crystal; space group; measured; theory; remark; calculated band-gap energy [eV]
thallium tantalum chloride TlTaCl₆; C2/c; -; HSE06; -; 3.79
praseodymium lutetium selenide PrLuSe₃; Cmcm; optical gap = 1.56 eV (at an unstated temperature, by diffuse reflectance); HSE06; 4f levels left out; 1.08
Mg-Ni-In compound Mg₄NiIn; Immm; -; r²SCAN; -; 0.00
cadmium thallium antimonide CdTlSb; Pnma; -; HSE06; -; 0.00
GePH; Cmc2₁; -; HSE06; -; 1.94
Bi₂(SO₄)₃; R-3; -; HSE06; -; 5.98
Mn-Rh-Cu compound MnRhCu₁₄; Amm2; -; r²SCAN; -; 0.00
zirconium tin selenide ZrSnSe₂; R-3m; -; HSE06; -; 0.00
AsSe₂; P2₁; -; HSE06; -; 1.38
rubidium magnesium nickel chloride RbMgNiCl₆; C2; -; HSE06; -; 1.48
Fe-Ni-Pt compound FeNiPt₂; Cmmm; -; r²SCAN; -; 0.00
Co-Pd-Ag compound CoPd₆Ag; P4/mmm; -; HSE06; -; 0.00
lithium plutonium chloride LiPuCl₆; P-31m; -; HSE06; -; 2.04
bismuth rhodium oxide BiRhO₃; R3c; BiRhO3 (Pnma): band gap = 1.3 eV (powder, diffuse reflectance); HSE06; -; 1.96
C₆H₁₃Cl₂NO₂PtS; P-1; -; HSE06; -; 4.52
spinel MgRh₂O₄; -; -; HSE06; -; 3.10
tantalum manganese silicide Ta₄MnSi₃; I4/mcm; -; r²SCAN; -; 0.00
thallium bismuth selenide Tl₅BiSe₄; C2/m; -; HSE06; -; 0.59
C10H14O; Cmc21; -; HSE06; -; 5.18
CsK2ScCl6; R3; -; HSE06; -; 5.84
europium copper selenide EuCu₃Se₃; R-3; -; HSE06; -; 0.00
strontium manganese iron arsenide SrMnFeAs₂; I-4m2; -; r²SCAN; -; 0.00
rubidium plutonium sulfide Rb₂PuS₃; C2/m; -; r2SCAN+rVV10; -; 0.67
La2Ir3ZnP4; P-4m2; -; r²SCAN; -; 0.00